HSE06 gives CsLuS2 (P63/mmc) (+3% biaxial strain in the (0001) plane, other dimensions held) a calculated VBM–CBM gap of 3.20 eV.
PBEsol predicts that lanthanum aluminate (Imma, orthorhombic) has an average volume per atom of 10.8 Å^3/atom. As measured, LaAlO3 (Pm-3m) has a volume of 11.11 Å³/atom (diffraction).
PET-MAD-S 1.6 (machine-learned potential) gives rock-salt InN (Fm-3m) an average volume per atom of 12.6 Å^3/atom. When InN (P63mc) is measured, the volume is 15.39 Å³/atom (diffraction).
PBEsol gives intermetallic Ga₂HgSn (Cm, monoclinic) an average distance from the Ga site to its 12 nearest neighbors of 3.177 Å.
PET-OMat-S (machine-learned potential) predicts that half-Heusler TbNiSb (F-43m) has a longitudinal sound velocity vl (polycrystalline) of 4.482 km s⁻¹, a polycrystalline transverse sound velocity of 2.628 km s⁻¹ and a Debye temperature from elastic constants of 311.9 K.
SevenNet-0 (machine-learned potential) predicts that zinc-blende gallium arsenide (-2% (001) biaxial strain) has an E_strain of 5.035 meV atom⁻¹ and an avg. in-plane stress (+ = tension) of -1.711 GPa.
r2SCAN gives calcite-type FeBO3 (R-3c) (+0.8% uniaxial strain along [0001]) (remark: not the ground state) a cell parameter a of 4.637 Å, a lattice parameter c of 14.60 Å, a crystallographic density Dx of 4.202 g/cc, an avg. NN distance rNN of 1.511 Å, a shortest O nearest-neighbour distance of 1.379 Å and a maximum first-shell bond length around oxygen of 1.379 Å. In experiments on unstrained FeBO3 (rhombohedral calcite structure, R-3c), a = 4.626, c = 14.493 Å (single crystal). In experiments on unstrained FeBO3 (trigonal, R-3c), the density is 4.28 g/cm³ (298 K, X-ray density).
SevenNet-0 (machine-learned potential) predicts that indium arsenate (Cmcm, orthorhombic) has a frequency of the lowest Γ-point optical mode (negative values denote imaginary frequencies) of 81.06 cm⁻¹.
PET-OMat-S (machine-learned potential) gives the rhenium molybdenum oxide ReMoO₆ (P4mm, tetragonal) (uniaxial strain ε = +1% along [100]) an average volume per atom of 13.9 Å^3/atom.
r2SCAN gives GeSc₂TiO₆ (R3, rhombohedral) (+2% (0001) biaxial strain) a calculated VBM–CBM gap of 1.91 eV.
HSE06 predicts that the barium titanium tin oxide Ba₂TiSnO₆ (P4/mmm, tetragonal) (uniaxial strain ε = +3% along [100]) has a calculated minimum vertical band gap of 4.209 eV.
MACE-MPA-0 (machine-learned potential) predicts that the calcium gallium tin hydride CaGaSnH (P3m1, trigonal) has an average volume per atom of 20.3 Å^3/atom. Experiment gives it a volume of 20.68 Å³/atom (diffraction).
PBE gives Cd₂BeSe₂Te (P3m1, trigonal) a formation energy from the elements of -0.53 eV atom⁻¹.
GW (G0W0@LDA) predicts that AlF3 (Pm-3m) (+3% uniaxial strain along [001]) has a calculated VBM–CBM gap of 12.20 eV. As measured, unstrained AlF3 (R-3c) has a band gap of 11.0 eV (approximate value).
PBEsol predicts that the tungsten molybdenum carbide WMo₂C₃ (P6̄m2, hexagonal) (under 6 GPa) has a frequency of the lowest Γ-point optical mode (negative values denote imaginary frequencies) of 173.2 cm⁻¹.
PBEsol gives intermetallic Ti₂Ta (P3m1, trigonal) a formation energy from the elements of 0.08 eV atom⁻¹.
optB88-vdW predicts that the gallium scandium oxide Ga₃ScO₆ (Cm, monoclinic) (under 4 GPa) (remark: doubtful) has a directionally averaged hole effective mass (harmonic mean) of 4.052 m0.
GFN1-xTB (tight binding) predicts that Ti₄CN₃ (Pm3̄m, cubic) has an average volume per atom of 9.4 Å^3/atom.
rev-vdW-DF2 gives GaBN2 (P-6m2) a me* of 0.60 m0.
PBE predicts that a 2D slab of Sn₃S₂Se₄ (remark: doubtful) has a VBM depth below vacuum of 6.22 eV.
PBEsol+D3(BJ) predicts that Ca3SeTe2 (P-6m2) has a directionally averaged hole effective mass (harmonic mean) of 0.411 m0.
PBE gives ScMg2Se3F (P-6m2) (-1.5% biaxial strain in the (0001) plane) a calculated minimum vertical band gap of 1.414 eV.
PBEsol gives CsCuZrN2 (P-4m2) (on the lattice of CsCuTiN2) an avg. NN distance rNN of 2.249 Å and an average distance from the Zr site to its 4 nearest neighbors of 2.080 Å.
PBE gives the tin lead germanide SnPbGe₂ (P4̄m2, tetragonal) (uniaxial strain ε = -3% along [001]) (remark: doubtful: the k-mesh, or the interpolation on it, may be too coarse) a DOS(EF) of 0.111 states/eV per atom.
PBE gives intermetallic ScFe₃Mn₃Sn₆ (P6mm, hexagonal) (+1.5% (0001) biaxial strain) an average volume per atom of 17.8 Å^3/atom.
PBE gives ordered Ge₀.₅₆₂₅Si₀.₄₃₇₅ (P3m1, trigonal) (+1.5% (101̄0) biaxial strain) an average volume per atom of 22.7 Å^3/atom.
PET-OMat-S (machine-learned potential) gives intermetallic Rh₄CoAl₃ (P3m1, trigonal) a compression modulus of 176 GPa.
PET-OMat-S (machine-learned potential) predicts that ordered InP₀.₂₅Sb₀.₇₅ (P3m1, trigonal) (remark: without LO-TO splitting) has a highest Γ-point phonon frequency of 275 cm⁻¹.
PBE+D3(BJ) predicts that ordered In₀.₅Al₀.₅N (P3m1, trigonal) (under 6 GPa) has an average volume per atom of 12.6 Å^3/atom.
r2SCAN gives PbFCl-type BaFBr a calculated VBM–CBM gap of 5.41 eV. As measured, BaFBr (P4/nmm) has a band gap of 8.3 eV (excitation spectrum threshold).
PBEsol+SOC gives ordered In₀.₅Al₀.₅As₀.₅P₀.₅ (P3m1, trigonal) a calculated minimum vertical band gap of 0.472 eV.
LAK predicts that KSb2 (Fd-3m) has an average volume per atom of 33.8 Å^3/atom.